DFT results

Cd$_{3}$Se$_{2}$Te in P3m1, +2% isotropic strain within the (0001) plane by MACE-MPA-0+D3(BJ) (machine-learned potential) (remark: without LO-TO splitting) → highest zone-center phonon 180 cm-1
wurtzite cadmium sulphide in P6$_{3}$mc, under +6.75% shear between [11$\bar{2}$0] and [0001] by GGA-PBE (remark: without LO-TO splitting) → highest zone-center phonon 280 cm-1 [measured: CdS (F-43m): highest zone-centre phonon 246 cm⁻¹ (film, 4.1 nm, 100 K, in situ resonant Raman)]
TaMo$_{2}$CN$_{2}$ in Amm2 by MACE-MPA-0 (machine-learned potential) (remark: without LO-TO splitting) → highest zone-center phonon 594 cm-1
Al$_{3}$PAsSb in P3m1 by GGA-PBEsol (remark: without LO-TO splitting) → highest zone-center phonon 425 cm-1
InAlN$_{2}$ in Pmc2$_{1}$, (001)-plane biaxial strain: +2.4%, cell clamped out of plane by PET-OMat-S (machine-learned potential) (remark: without LO-TO splitting) → highest zone-center phonon 656 cm-1
Si$_{2}$GeSn in P$\bar{4}$m2, (001)-plane biaxial strain: +2%, cell clamped out of plane by GGA-PBEsol (remark: without LO-TO splitting) → highest zone-center phonon 355 cm-1
Eu2InAl3 in R-3m by MACE-MPA-0 (machine-learned potential) (remark: without LO-TO splitting) → highest zone-center phonon 262 cm-1
CdI2-type tin diselenide by r2SCAN+rVV10 (remark: without LO-TO splitting) → highest zone-center phonon 254 cm-1